First-principles data

Q: What does r2SCAN+D4 give for a (001) slab of GaLiSi₂O₆ clinopyroxene (space group C2/c) (7.4 Å slab)?
A: The surface energy per unit area is 1.71 J m-2.

Q: What does DFT-HSE06 give for a (112̄0) slab of rhombohedral Sc₂TeS (space group R3m) (7.5 Å slab) (remark: doubtful)?
A: The vacuum work function is 3.43 eV.

Q: What does r2SCAN+rVV10 give for ZrGeO4 (space group I41/amd)?
A: The effective mass of electrons is 0.65 m_0.

Q: What does r2SCAN+SOC give for a Ti atom occupying a Nb lattice site (next to 9 Nb and 5 Ta) in monoclinic Nb₅Ta₂ (space group C2/m) (sublattice concentration 1/20)?
A: The near-Fermi-level density of states (DOS, window half-width ≈ 0.4 eV) is 1.306 states/eV per atom.

Task: estimate the DFT-r2SCAN result for tetragonal BiMgBaF (space group P4/nmm).
Answer: formation enthalpy -2.10 eV per atom

Q: What does PBEsol+DMFT give for tetragonal BiGaPd₂Ti₂ (space group I4̄2d)?
A: The calculated band-gap energy is 0.38 eV.

Q: What does optB88-vdW give for CaHf5Al2N2 (space group P1) (close pair)?
A: The near-Fermi-level density of states (DOS, window half-width ≈ 0.4 eV) is 0.553 states/eV per atom.

Task: estimate the PET-OMat-S (machine-learned potential) result for Ta2NbGaN (space group Cmc21).
Answer: formation enthalpy -0.67 eV per atom

Task: estimate the MVS result for a Si atom occupying an In lattice site (site 1 of 8) in monoclinic In₄P₃As (space group Pm) (sublattice concentration 1/16) (remark: doubtful).
Answer: net magnetic moment of the simulation cell (spin only) 0.407 μ_B and maximum local spin moment 0.050 μ_B

Task: estimate the vdW-DF-cx result for a (100) slab of orthorhombic SrSeO₃ (space group Pnma) (18.7 Å slab).
Answer: electron affinity (EA) 1.45 eV

Task: estimate the DFT-r2SCAN result for a neutral Rh vacancy (next to 12 Rh) in FeRh4 (space group I4/mmm) (25-atom cell) (remark: not the ground state; doubtful).
Answer: net magnetic moment of the simulation cell (spin only) 19.26 μ_B

Q: What does HISS give for a (110) slab of tetragonal ScRbO₂ (space group I4̄2d) (10.5 Å slab)?
A: The calculated smallest valence-to-conduction band gap at the same k-point is 4.590 eV.

Task: estimate the r2SCAN+rVV10 result for a neutral vacancy on the Cr sublattice (6-fold site) in hexagonal GaCr₃C₂ (space group P6₃/mmc) (48-atom supercell).
Answer: near-Fermi-level density of states (DOS, window half-width ≈ 0.4 eV) 0.463 states/eV per atom, spin polarization around the Fermi energy 50.94 %, net magnetic moment of the simulation cell (spin only) 37.95 μ_B and maximum local spin moment 1.907 μ_B

Q: What does DFT-r2SCAN give for a sheet of ScTaO4 (space group P2/m) (2 layers)?
A: The VBM depth below vacuum is 8.34 eV.

Task: estimate the DFT-r2SCAN result for an I atom occupying a Br lattice site (15-fold site) in hexagonal Sr₇H₁₂Br₂ (space group P6̄) (sublattice concentration 1/6).
Answer: a-axis length 10.08 Å, unit-cell edge length c 4.020 Å, average nearest-neighbor distance at the 15-coordinate dopant site 3.327 Å and atomic volume change ΔΩ/Ω0 1.055 %

Q: What does PET-OMat-S+D3(BJ) (machine-learned potential) give for a neutral vacancy on the In sublattice (site 2 of 5) in rhombohedral Ga₂In₅As₇ (space group R3m) (relative to the pure elements, supercell of 42 atoms)?
A: The defect formation enthalpy ΔHf is 2.78 eV.

Task: estimate the DFT-PBEsol result for FePd3Ni2 (space group P2/m) (remark: doubtful: it relaxed to a cell whose proportions differ from the given one's by over 8%).
Answer: magnetic moment per atom 0.91 μB per atom

Q: What does PET-OMat-S (machine-learned potential) give for the neutral H interstitial in tetragonal Ga₃In₅Te₈ (space group I4/mmm) (relative to the pure elements, supercell of 32 atoms)?
A: The defect formation enthalpy ΔHf is 0.35 eV.

Q: What does DFT-r2SCAN give for a neutral vacancy on the Ba sublattice (next to 12 Ba and 2 Ca) in tetragonal CaBa₃ (space group P4/mmm) (32-site supercell, μ_Ca at the Ca-rich limit)?
A: The defect formation enthalpy ΔHf is 1.00 eV.

Q: What does HSE03 give for a B atom occupying a N lattice site in hexagonal InZnTi₄N₂ (space group P6̄m2) (sublattice concentration 1/8)?
A: The near-Fermi-level density of states (DOS, window half-width ≈ 0.4 eV) is 0.348 states/eV per atom.

Q: What does r2SCAN+D3(BJ)-ATM give for K substituting for La in Ba2LaTaO6 (space group R-3) (1 in 4) (remark: doubtful: it includes the strain energy of another functional's geometry)?
A: The substitutional energy is 9.28 eV.

Q: What does HISS give for a neutral vacancy on the O sublattice (6-fold site) in tetragonal WCuBa₂O₆ (space group I4/mmm) (30-atom supercell)?
A: The calculated electronic gap between occupied and empty levels is 0.000 eV, the net magnetic moment of the simulation cell (spin only) is 1 μ_B and the maximum local spin moment is 0.386 μ_B.

Q: What does SevenNet-0 (machine-learned potential) give for monoclinic NbGaO₄ (space group P2/c)?
A: The mean atomic volume is 11.0 A^3/atom.
Experiment gives NbGaO4 (C2) a volume of 12.59 Å³/atom (diffraction).

Task: estimate the OFR2 result for tetragonal Al₄Ir₂Fe (space group P4/mmm) (remark: doubtful: it includes the strain energy of another functional's geometry).
Answer: formation enthalpy -0.65 eV per atom

Task: estimate the DFT (LDA) result for neutral interstitial Se in orthorhombic ReMo₃S₆Se₂ (space group Pmm2) (relative to the pure elements, supercell of 24 atoms) (remark: doubtful: it includes the strain energy of another functional's geometry).
Answer: defect formation enthalpy ΔHf 2.13 eV

Task: estimate the DFT-HSE06 result for trigonal Zn₃CdS₂Te₂ (space group P3m1).
Answer: a-axis length 4.181 Å, unit-cell edge length c 13.63 Å, volumetric mass density 5.053 g/cm^3, mean nearest-neighbour distance 2.505 Å and minimum atomic pair distance r_min 2.338 Å

Q: What does HISS give for monoclinic GaAlCu₄Au₂Mg₈ (space group P2/m)?
A: The mean atomic volume is 17.0 A^3/atom.

Q: What does DFT-r2SCAN give for the (11-20) surface of SrMgAuAg (space group R3m) (14.0 Å film)?
A: The mean nearest-neighbour distance is 2.863 Å, the distance between the top and bottom atomic planes of the slab is 11.74 Å and the minimum atomic pair distance r_min is 2.672 Å.

Q: What does MACE-MPA-0 (machine-learned potential) give for Ti5CuNi2 (space group I4/mmm)?
A: The θD from elastic constants is 348.8 K.

Q: What does HSE06+D3 give for a sheet of GeSbTe3 (space group R-3) (2 layers)?
A: The VBM depth below vacuum is 5.02 eV.

Task: estimate the DFT-PBEsol result for a neutral Al-on-Cu antisite (site 2 of 2) in tetragonal Al₂Cu₂PtRhTi₂ (space group P4̄m2) (relative to the pure elements, supercell of 32 atoms).
Answer: defect formation enthalpy ΔHf -0.19 eV

Q: What does TM give for a neutral vacancy on the Hf sublattice in tetragonal Pd₉NbHf₂ (space group P4/mmm) (24-atom supercell)?
A: The near-Fermi-level density of states (DOS, window half-width ≈ 0.4 eV) is 0.300 states/eV per atom.